First-principles data

r2SCAN meta-GGA run on ZnRh in Pm-3m, cubic finished: shear modulus = 84 GPa, Young's modulus = 221 GPa
r2SCAN+rVV10 run on scheelite-type sodium perrhenate finished: net moment = 0.00 μB per atom
r2SCAN meta-GGA run on K2NaCl3 in P-3m1, (10-12) surface finished: surface energy = 0.15 J/m²
HSE06 hybrid DFT run on Mg2CdS3 in Cmc21 finished: theoretical least direct gap = 3.71 eV, theoretical band gap with spin-orbit coupling = 3.69 eV
RPA, on RPBE's structures run on GaZrY(001) slab in I4/mmm, tetragonal finished: adsorption energy of CO in the RPA = -1.03 eV
r2SCAN meta-GGA run on AuIrBa6 in C2/m, monoclinic finished: volume = 51.7 Å³ per atom
RPBE run on nickel digermanide(110) slab in Cmce, orthorhombic, no spin finished: surface energy = 0.61 J/m²
GW (G₀W₀@r2SCAN) run on BeZnGe2N4 in I-4, tetragonal, start: r²SCAN finished: theoretical band gap = 4.13 eV
r2SCAN+rVV10 run on AlCdSbTe in R3m, rhombohedral, no spin finished: density = 5.10 g/cm³, cohesive energy = 2.95 eV/atom
r2SCAN meta-GGA run on GaV3O(130) slab in Cmcm, orthorhombic finished: work function = 3.99 eV
r2SCAN meta-GGA run on InTeO3F in P21/m, monoclinic finished: shear modulus = 21 GPa, Young's modulus = 57 GPa
r2SCAN meta-GGA run on CaYO4B(210) slab in Pnma, orthorhombic finished: surface energy = 0.74 J/m²
r2SCAN meta-GGA run on Ag2Te2Se in R-3m, rhombohedral finished: adsorption energy of H by r2SCAN = -0.28 eV, adsorption energy of OOH by r2SCAN = 4.167 eV, adsorption energy of H less that of OOH by r2SCAN = -4.44 eV
RPA, on RPBE's structures run on AlTi3O(100) slab in Pm-3m, cubic, sites: 1 finished: adsorption energy of H in the RPA = -0.40 eV
r2SCAN meta-GGA run on johnbaumite (Ca5As3O13H) in P63, hexagonal finished: density = 3.67 g/cm³, energy above competing phases = -32 meV/atom, cohesive energy = 5.12 eV/atom [measured: Ca5As3O13H (johnbaumite, P63/m): density 3.68 g/cm³ (natural mineral, specific gravity)]
r2SCAN meta-GGA run on HfCrSi in Pnma finished: mean energy of a set of vacancies = 2.78 eV
r2SCANh run on Cd7Mg8CaO16 in P-1, triclinic finished: theoretical band gap with spin-orbit coupling = 3.10 eV, density = 5.97 g/cm³, energy above competing phases = 64 meV/atom
r2SCAN with the RPA's correction run on Pt3BaLi2 in P6/mmm, hexagonal, neutral V_Pt center finished: energy of a vacancy of Pt with the RPA's correction = 2.06 eV
EOM-CCSD run on Cs3Ca2Cl7 in I4/mmm finished: mean energy of the F centre's absorption band by EOM-CCSD = 2.59 eV, photon energy of the lowest part of the F centre's band by EOM-CCSD = 2.44 eV, splitting of the F centre's band by EOM-CCSD = 0.44 eV
r2SCAN meta-GGA run on Au3RhBa6(10-3) slab in P21/c, monoclinic finished: surface energy = 0.43 J/m²
r2SCAN meta-GGA run on CoCd16Hg15O16Se16 in P1, triclinic finished: density = 7.78 g/cm³, energy above competing phases = 139 meV/atom, cohesive energy = 2.43 eV/atom
r2SCAN meta-GGA run on Ti4Sc2O9(0001) slab in P-3c1, trigonal finished: surface energy = 1.30 J/m²
r2SCAN meta-GGA run on CrHfGe2 in Pbam, orthorhombic finished: energy of formation = -0.40 eV per atom
r2SCAN meta-GGA run on SrH2O(210) slab in P4/nmm, tetragonal finished: surface energy = 0.50 J/m²
the study of adsorption in HSE06+D4 (starting from r2SCAN's structures) run on Hf2Y2N3(31-1) slab in C2/m, monoclinic finished: adsorption energy of H by HSE06+D4 = -1.20 eV
r2SCAN meta-GGA run on V2Mg4O9 in P-3c1, trigonal finished: electronic permittivity by r2SCAN = 4.56
r2SCAN meta-GGA run on GaSc3O6(12-32) slab in R-3, rhombohedral finished: surface energy = 1.57 J/m²
vdW-DF-cx run on PtNb2Te6 in C2/m, monoclinic finished: energy of formation = -0.39 eV per atom
r2SCAN+rVV10 run on CaSb2O4 in C2/m, monoclinic finished: density = 5.03 g/cm³, energy above competing phases = 13 meV/atom, cohesive energy = 4.78 eV/atom
r2SCAN+rVV10 run on CdSr2As2 in Cmc21, orthorhombic finished: shear modulus = 28 GPa, Young's modulus = 69 GPa
a Pourbaix diagram (r2SCAN, with tabulated energies of ions and oxides) run on Ti12Hf3Ba16SiO48 in I4mm, tetragonal, pH: 7 finished: driving force to decompose in water at pH 7 and 1.23 V = 0.21 eV per atom, share of its atoms other than O and H that dissolve or leave as gas at pH 7 and 1.23 V = 50 %, volume of the solids with oxygen that it turns into at pH 7 and 1.23 V, over its own = 0.5
HSE06 hybrid DFT run on TaGaF6 in Fm-3m, cubic finished: theoretical least direct gap = 5.34 eV